r2SCAN meta-GGA run on LiCoF4 (Cc) finished: maximal altermagnetic spin-splitting energy = 0.34 eV, avg. altermagnetic splitting ΔE_avg = 0.042 eV, energy of the lowest non-altermagnetic order relative to the lowest altermagnetic order = 14.4 meV per magnetic atom
r2SCAN meta-GGA run on PbB₂O₃F₂ (P31m, No. 157) finished: net magnetization = 0.0 Bohr magnetons per atom
r2SCAN meta-GGA run on MoPd₂ (Immm, No. 71) finished: mass per unit volume = 11.55 g cm⁻³, energy above the convex hull of competing phases = -11 meV/atom, cohesive energy per atom = 4.69 eV per atom, DOS at the Fermi level = 0.67 per eV per atom
DFT (PBEsol) run on CsCl-type CsI finished: cell volume per atom = 46 A^3/atom; vs measured: volume 47.62 Å³/atom (diffraction)
r2SCAN, at 300 K with vibrations run on Ca₃N₂ (R3̄c, No. 167) finished: r2SCAN volume at room temperature including vibrational effects = 18.32 A^3/atom
r2SCAN+D4 run on PN3S2Cl4 (P21/m) finished: cell volume per atom = 21 A^3/atom
r2SCAN meta-GGA run on Tl₂PtS₃ (P2₁/m, No. 11) finished: bulk modulus B = 29 GPa
DFT (PBE) run on NiP₂ (P2₁/c, No. 14) finished: calculated VBM–CBM gap = 0.0 eV; vs measured: NiP2 (C2/c): band gap 0.73 eV (optical absorption edge at room temperature)